Simulation summary

Task: estimate the r²SCAN+SOC result for HfSn2 (space group #180) (+1.2% biaxial strain in the (0001) plane) (remark: doubtful).
Answer: energy relative to the unstrained cell 4.387 meV/atom

Task: estimate the optB88-vdW result for a sheet of WO2.
Answer: electron affinity 5.42 eV

Task: estimate the PET-OMat-S+D3(BJ) (machine-learned potential) result for Ga2PAs (space group #156).
Answer: volume 21.5 Å³/atom

Q: What does PBEsol give for Ni (space group Fm-3m)?
A: The density of states within about 0.2 eV of the Fermi level is 1.616 states/eV per atom, the mean Fermi velocity is 2.942 10⁵ m/s, the spin polarisation near the Fermi level is -79.19 % and the largest spin moment on one atom is 0.709 μB.
Experiment gives it an ordered moment of 0.62 μB (for Ni, neutron scattering).

Q: What does PBE+D3(BJ) give for WPI (space group P-6m2)?
A: The formation energy is 0.20 eV/atom.

Q: What does SevenNet-l3i5+D3(BJ) (machine-learned potential) give for CdHg2Zn3Se6 (space group Cm) (remark: without LO-TO splitting)?
A: The highest zone-center phonon is 211 cm-1.

Q: What does HSE06 give for Al6Te7 (space group #11)?
A: The calculated band gap is 0.00 eV.

Q: What does PET-OMAD-S (machine-learned potential) give for NbWC (space group P3m1) (-1% uniaxial strain along [11-20])?
A: The volume is 12.9 Å³/atom.

Task: estimate the PBEsol+D3 result for LiSi2N3 (space group #36) (+1.12% shear strain between [100] and [001]).
Answer: calculated smallest direct gap 5.615 eV

Task: estimate the PBE result for InAsN2 (space group #115).
Answer: volume 15.1 Å³/atom

Task: estimate the PBE+SOC result for rock salt HfC (+2% uniaxial strain along [001], other dimensions held).
Answer: density of states within about 0.2 eV of the Fermi level 0.135 states/eV per atom

Task: estimate the r2SCAN result for GaAlSe3 (space group C2/m) (remark: doubtful).
Answer: hole mass (harmonic mean over directions) 0.305 m_e

Q: What does PBE give for CoFe (space group #221) (remark: doubtful: the cells may differ in a second way, such as a distortion that only some of them made, so their differences needn't come from the stated change)?
A: The magnetic moment is 2.21 μB/atom.
In experiments on CoFe (Pm-3m), the saturation moment per atom is 2.4 μB (nearly complete atomic order).

Task: estimate the PBE result for TiSi2N4 (space group I-42d).
Answer: lattice constant a 6.763 Å, lattice constant c 6.553 Å, density 3.546 g/cm³ and mean distance to the nearest neighbour 1.786 Å

Q: What does PBE give for TiCoIrAl (space group #47)?
A: The density of states within about 0.2 eV of the Fermi level is 0.531 states/eV per atom and the mean Fermi velocity is 3.686 10⁵ m/s.

Task: estimate the PBEsol result for Lu (space group #194) (-2.25% uniaxial strain along [0001], other dimensions held).
Answer: density of states within about 0.2 eV of the Fermi level 1.634 states/eV per atom and mean Fermi velocity 3.164 10⁵ m/s

Task: estimate the PBE result for MgScAlO4 (space group Aem2) (at 6 GPa).
Answer: density 3.472 g/cm³, mean distance to the nearest neighbour 1.869 Å and mean distance from the Al site to its 4 nearest neighbours 1.796 Å

Task: estimate the PBE result for Zn2GeSiN4 (space group #4) (+1.5% biaxial strain in the (100) plane).
Answer: lattice constant a 5.350 Å, lattice constant b 5.230 Å, lattice constant c 6.502 Å, density 5.249 g/cm³, mean distance to the nearest neighbour 1.866 Å and shortest distance from Ge to its first shell of neighbours 1.871 Å

Task: estimate the PBE+D3 result for β-Sn3N4 (remark: doubtful).
Answer: elastic constant C44 35.92 GPa, Poisson's ratio (Hill average) 0.345, Vickers hardness (empirical estimate) 5.369 GPa, longitudinal speed of sound in a polycrystal 5.146 km/s, transverse speed of sound in a polycrystal 2.502 km/s and elastic Debye temperature 324.1 K
In experiments on Sn3N4 (Fd-3m), the Vickers hardness is 11 GPa (load 1 N).

Q: What does MACE-MPA-0 (machine-learned potential) give for CrMoN2 (space group R-3m) (remark: not the ground state; doubtful: it relaxed to a cell whose proportions differ from the given one's by over 8%)?
A: The elastic constant C44 is 120.5 GPa, the Poisson's ratio (Hill average) is 0.324, the longitudinal speed of sound in a polycrystal is 6.668 km/s, the transverse speed of sound in a polycrystal is 3.405 km/s and the elastic Debye temperature is 533.9 K.

Q: What does PET-OMat-S (machine-learned potential) give for IrNi2AgAl4 (space group #123)?
A: The elastic constant C44 is 85.96 GPa.

Task: estimate the PBEsol result for In2GaPAs2 (space group Immm).
Answer: density of states within about 0.2 eV of the Fermi level 0.532 states/eV per atom

Q: What does PET-OMAD-S (machine-learned potential) give for In2Ga2N3As (space group #6)?
A: The lowest optical phonon at the zone centre (negative if imaginary) is 71.92 cm⁻¹.

Q: What does r2SCAN give for L12 PtCu3 (on the lattice of PtNi3) (remark: doubtful)?
A: The mean Fermi velocity is 6.558 10⁵ m/s.